First-principles data

| compound | space group | case | theory | result | experiment |
|---|---|---|---|---|---|
| orthorhombic Ni₁₁Co₄La₃ | Cmmm | - | PBEsol+DMFT at 600 K with a fixed double counting | DMFT magnetic-ion character of the band-edge states (lesser of the two edge values, 0 if there is no gap or a broad band defines it) 0.00 % | - |
| monoclinic GaSe(111) surface | P2₁/c | - | r2SCAN+rVV10 | surface formation energy 0.44 J m-2 | - |
| rhombohedral Tc₃AlCu₃YO₁₂ | R3̄ | - | r2SCAN+U | net magnetic moment per magnetic atom with unconstrained spin directions 0.41 μ_B | - |
| orthorhombic MnFeO₃H | Pnma | - | r2SCAN+U+rVV10 | mass density 4.59 g/cm3; energy relative to the most stable decomposition products 42 meV per atom | - |
| Mn4Al3Si5 | P4mm | double counting: fixed, bands: r2scan, kelvin: 600 | r2SCAN+DMFT at 600 K with a fixed double counting, paramagnetic | DMFT-calculated electronic gap of the paramagnet 0.0 eV; largest persistent on-site moment along one axis in the paramagnetic DMFT solution 1.36 μ_B; largest equal-time local moment along one axis in DMFT 2.24 μ_B | - |
| antiperovskite InNi₃N | - | - | r2SCAN meta-GGA | volume per atom 11.3 Å3/atom | - |
| PbPtO2 | Imma | - | r2SCAN meta-GGA | net spin moment 0.00 μ_B/atom | - |
| rhombohedral RuNbInS₅ | R3m | - | r2SCAN+rVV10 | volume per atom 19.8 Å3/atom | - |
| cubic MoZn₃O₆ | Pa3̄ | - | r2SCAN meta-GGA | ΔEf -1.77 eV atom⁻¹ | - |
| monoclinic FeLi₃O₄ | P2/c | - | r2SCAN+U | bulk modulus 103 GPa | - |
| cubic MoN₉ | Pm3̄m | u: 3.5, j: 0.2, double counting: following, bands: r2scan, kelvin: 600 | r2SCAN+DMFT at 600 K with U = 3.5 eV and J = 0.2 eV | DMFT magnetic-ion character of the band-edge states (lesser of the two edge values, 0 if there is no gap or a broad band defines it) 0.00 % | - |
| orthorhombic VMnCuO₄ | Pnma | - | r2SCAN+U+rVV10 | maximum on-site magnetic moment 4.09 μ_B; μ_0M_s 0.00 T; energy advantage of parallel spin alignment over the best alternative arrangement -32 meV per magnetic atom | - |
| monoclinic PtLa₂CaO₆ | P2₁/c | without spin polarization | r2SCAN meta-GGA | ΔEf -2.78 eV atom⁻¹ | - |
| monoclinic MnTi₇HfB₁₈ | C2 | - | r2SCAN meta-GGA | maximum on-site magnetic moment 3.20 μ_B; μ_0M_s 0.17 T; Fermi-level spin polarization magnitude 42 %; energy advantage of parallel spin alignment over the best alternative arrangement 52 meV per magnetic atom | - |
| KFeO2 | Fdd2 | (010) surface | r2SCAN meta-GGA | surface formation energy 0.74 J m-2 | - |
| monoclinic Zr₂Mn₂YLi₃N₆ | Pc | - | r2SCAN meta-GGA | calculated energy band gap 0.52 eV | - |
| Cr3Ga | P4/mmm | - | r2SCAN meta-GGA | volume per atom 13.6 Å3/atom | Cr3Ga (Pm-3n): volume = 12.58 Å³/atom (diffraction) |
| monoclinic BiFe | C2/m | - | r2SCAN+rVV10 | volume per atom 23.2 Å3/atom | - |
| monoclinic AuMnSi₂ | C2/m | - | r2SCAN meta-GGA | ΔEf -0.14 eV atom⁻¹ | - |
| rhombohedral TiScN₂ | R3̄m | - | r2SCAN meta-GGA | calculated energy band gap 0.00 eV | - |
| Na2Li4Ti4Te9 | P3m1 | - | r2SCAN meta-GGA | volume per atom 25.2 Å3/atom | - |
| LiFe3Ni3SiP3 | Amm2 | - | r2SCAN meta-GGA | ΔEf -0.47 eV atom⁻¹ | - |
| pyrochlore Mo₂La₂O₇ | - | - | r2SCAN meta-GGA | bulk modulus 188 GPa | - |
| Sc2O3 | Ibam | no spin | r2SCAN meta-GGA | volume per atom 12.2 Å3/atom | Sc2O3 (Ia-3): volume = 11.89 Å³/atom (296 K, diffraction) |